Simulation summary

Q: What does MS-PBEl give for beta-MoGe2 (I4/mmm) (-2.4% uniaxial strain along [100])?
A: The volume is 14.8 Å³/atom.
In experiments on unstrained MoGe2 (Pnma), the volume is 15.65 Å³/atom (diffraction).

Q: What does hybrid DFT (HSE06) give for tetragonal Nb5Fe (P4/mmm)?
A: The volume is 17.1 Å³/atom.

Q: What does DFT (PBEsol) give for rhombohedral KSr2O6I (R-3)?
A: The volume is 15.4 Å³/atom.

Task: estimate the optPBE-vdW result for trigonal HgZnSSe (P3m1) (+2% equibiaxial strain in (0001)).
Answer: volume 26.2 Å³/atom

Task: estimate the OFR2 result for rhombohedral CuGePSe (R3m).
Answer: volume 20.1 Å³/atom

Q: What does DFT (PBEsol) give for rhombohedral Ga7P3Bi2Sb2 (R3m)?
A: The volume is 25.6 Å³/atom.

Q: What does MS0 give for CuInSiS4 (I-4)?
A: The volume is 22.0 Å³/atom.

Q: What does DFT (PBEsol) give for Heusler ScPd2Sn (Fm-3m) (uniaxial strain ∥ [001]: +3%)?
A: The volume is 17.1 Å³/atom.
Experiment gives unstrained ScPd2Sn (Fm-3m) a volume of 17.19 Å³/atom (diffraction).

Task: estimate the DFT (PBEsol) result for ScAg3As2O8 (C2/m) (at 6 GPa).
Answer: volume 12.5 Å³/atom

Task: estimate the DFT (r2SCAN) result for orthorhombic ScGaAl2N4 (Cmmm).
Answer: volume 9.4 Å³/atom

Q: What does PET-OMat-S (machine-learned potential) give for monoclinic CaSn4Se3S2 (Cm)?
A: The volume is 26.7 Å³/atom.

Q: What does DFT (r2SCAN) give for cubic ZrIrCoAl (F-43m)?
A: The volume is 15.1 Å³/atom.

Q: What does TM give for MoPd4 (R-3m) (+1.5% biaxial strain in the (0001) plane)?
A: The volume is 15.1 Å³/atom.

Q: What does DFT (r2SCAN) give for trigonal Pb2CdS2Se (P-3m1) (under 2 GPa pressure)?
A: The volume is 24.5 Å³/atom.

Q: What does DFT (PBEsol) give for WAlO4 (P21/c)?
A: The volume is 10.1 Å³/atom.
In the lab, WAlO4 (C2/m) shows a volume of 9.78 Å³/atom (diffraction).

Q: What does DFT (r2SCAN) give for MgZnSSe (R3m) (at 0.5 GPa)?
A: The volume is 22.6 Å³/atom.

Q: What does r2SCAN+D3(BJ) give for tetragonal LaYO2Te (I4mm)?
A: The volume is 20.5 Å³/atom.

Q: What does hybrid DFT (HSE06) give for cubic InRhPdZn (F-43m)?
A: The volume is 15.3 Å³/atom.

Q: What does SevenNet-l3i5 (machine-learned potential) give for rhombohedral YCoH6 (R-3m)?
A: The volume is 7.3 Å³/atom.

Q: What does DFT (PBEsol) give for tetragonal Co3Cu (P4/mmm)?
A: The volume is 10.6 Å³/atom.

Q: What does AM05 give for rhombohedral NaAlS2 (R3m)?
A: The volume is 18.2 Å³/atom.

Task: estimate the DFT (r2SCAN) result for rhombohedral Ti2PdAl3 (R-3m).
Answer: volume 15.8 Å³/atom

Task: estimate the hybrid DFT (HSE06) result for CaB2HfO6 (R-3c).
Answer: volume 11.4 Å³/atom

Task: estimate the DFT (LDA) result for rhombohedral Ga4PBi2Sb (R3m).
Answer: volume 27.0 Å³/atom

Task: estimate the optB88-vdW result for trigonal TiNbAlC (P-3m1).
Answer: volume 14.5 Å³/atom

Q: What does DFT (LDA) give for tetragonal Pt4Al (I4/m)?
A: The volume is 14.6 Å³/atom.

Task: estimate the DFT (r2SCAN) result for orthorhombic AgLiTe (Pnma).
Answer: volume 23.5 Å³/atom

Q: What does LC-ωPBE give for full-Heusler NbFe2Al (Fm-3m)?
A: The volume is 12.2 Å³/atom.

Q: What does DFT (r2SCAN) give for orthorhombic ZrVWSi6 (Fmm2)?
A: The volume is 14.2 Å³/atom.

Q: What does DFT (r2SCAN) give for tetragonal hafnium orthosilicate (I41/amd) (+1% equibiaxial strain in (001))?
A: The volume is 10.9 Å³/atom.
As measured, unstrained HfSiO4 (I41/amd) has a volume of 10.73 Å³/atom (diffraction).

Q: What does MACE-MPA-0 (machine-learned potential) give for cubic NaCdCl3 (Pm-3m)?
A: The volume is 28.5 Å³/atom.

Task: estimate the DFT (r2SCAN) result for monoclinic SnSi3Ge2N8 (Pm).
Answer: volume 12.0 Å³/atom